DFT results

Pt1 Sb1 U1 (space group P6$_{3}$/mmc) was studied in MACE-MPA-0 (machine-learned potential), where its lowest zone-center optical phonon frequency (negative if imaginary) equals -51.93 1/cm. Within hybrid DFT (HSE06), Cr3Au5 (space group Cmmm) (at 6 GPa) (remark: not the ground state) is found to have an electronic DOS in a window of about ±0.2 eV centered on the Fermi energy of 0.272 states/eV per atom, a degree of spin polarisation around E$_{F}$ of -4.52 % and a maximum spin magnetic moment on a single atom of 4.137 μ_B. Cd1 Ga2 O4 (space group P$\bar{4}$2m) was studied in hybrid DFT (HSE06), where its a equals 4.356 Å, its c-axis lattice parameter equals 5.249 Å, its crystal density equals 5.265 g/cm^3 and its average nearest-neighbor distance equals 1.905 Å. In the lab, Cd1 Ga2 O4 (spinel, Fd-3m) shows a density of 6.62 g/cm³ (X-ray density). Cd3 Hg2 O6 Zn1 (space group C2/m) (ordered C2/m structure with 67% unlike-atom pairs) was studied in r2SCANh, where its calculated band-gap energy equals 1.71 eV. Within PET-OMat-S (machine-learned potential), Cu1 Fe4 Sc5 (space group P4/mmm) (remark: without LO-TO splitting) is found to have a highest optical phonon frequency at Γ of 245 1/cm. Ge1 Mg2 O4 (space group I$\bar{4}$2d) was studied in MACE-MPA-0 (machine-learned potential), where its bulk modulus B$_{0}$ equals 95 GPa. When Ge1 Mg2 O4 (olivine, Pnma) is measured, the bulk modulus is 122.6 GPa (298 K). Within PBEsol+DMFT, Cu1 Fe1 Ni6 (space group P4/mmm) is found to have a highest long-lived on-site d-electron moment in the paramagnetic (PM) phase of 2.421 μ_B and a maximum short-time (τ = 0) d-shell moment of 2.684 μ_B. Be1 Rb1 Sb1 (space group P6$_{3}$/mmc) was studied in DFT (PBEsol), where its hole eff. mass (directional harmonic avg.) equals 0.272 mₑ, its polycrystalline shear modulus in the Voigt-Reuss-Hill approximation equals 23.43 GPa, its aggregate Young's modulus Y (VRH) equals 56.64 GPa, its c$_{11}$ equals 90.76 GPa and its c$_{12}$ equals 23.56 GPa. Within HSE06+D3, Kr (space group Im$\bar{3}$m) (at 2 GPa) is found to have a calculated band-gap energy of 8.83 eV. Experiment gives Kr (solid) at ambient pressure a band gap of 11.6 eV (between occupied and unoccupied single-particle bands). Within GW (G0W0@r2SCAN), Mg1 O3 Zn2 (space group P3m1) (uniaxial strain ε = +2.4% along [11$\bar{2}$0]) is found to have a calculated minimum direct energy gap of 2.987 eV. Measurements on Mg1 O3 Zn2 (alloy, P63mc) find a band gap of 3.99 eV (film, optical transmission). Within DD-r2SCANH, C$_{6}$H$_{10}$O$_{3}$ (space group P3$_{2}$) (at 2 GPa) is found to have a calculated band-gap energy of 8.61 eV. Within DFT (r2SCAN), C$_{10}$H$_{6}$N$_{4}$O$_{4}$ (space group Fmmm) (remark: doubtful: it includes the strain energy of another functional's geometry) is found to have a formation enthalpy of -0.35 eV atom⁻¹. Within DFT (r2SCAN), Hg5 Se5 Sn1 Te1 (space group P2/m) (at 3 GPa) is found to have an electronic DOS in a window of about ±0.4 eV centered on the Fermi energy of 0.282 states/eV per atom. Within DFT (PBEsol), Ga3 La1 Zn1 (space group I$\bar{4}$m2) (shear strain of +3.6% between the [100] and [001] directions) is found to have a calculated band-gap energy of 0.00 eV. Within MACE-MPA-0 (machine-learned potential), Sb3 Sc4 Se1 (space group Cmmm) is found to have a cell volume per atom of 24.4 Å^3/atom. Within SCAN+rVV10, N4 Rb2 Ti1 W1 (space group I$\bar{4}$) is found to have a hole eff. mass (directional harmonic avg.) of 0.692 mₑ. Within hybrid DFT (HSE06), Cu2 O3 Pb1 (space group Pmmn) is found to have a calculated band-gap energy of 0.00 eV. In1 Pd2 Ti1 (space group P4/mmm) was studied in hybrid DFT (HSE06), where its cell volume per atom equals 16.7 Å^3/atom. Co4 Ge4 Ta3 (space group Immm) was studied in SevenNet-l3i5 (machine-learned potential), where its bulk modulus B$_{0}$ equals 206 GPa. Within MACE-MPA-0 (machine-learned potential), Bi1 Br6 In1 Na2 (space group R3) is found to have a cell volume per atom of 35.8 Å^3/atom. Within SevenNet-l3i5 (machine-learned potential), Al5 Sb3 Se3 (space group Pmm2) is found to have a formation enthalpy of -0.44 eV atom⁻¹. As1 K1 Sr1 (space group P4/nmm) was studied in AM05, where its CBM effective mass equals 0.22 mₑ. Cu1 Rh2 Ti3 (space group P$\bar{3}$m1) was studied in BLYP (remark: doubtful: it includes the strain energy of another functional's geometry), where its formation enthalpy equals -0.54 eV atom⁻¹. YGe2 (space group I4/mmm) was studied in AM05 (remark: doubtful: it includes the strain energy of another functional's geometry), where its energy relative to the AlB$_{2}$-type phase equals 101.7 meV/atom.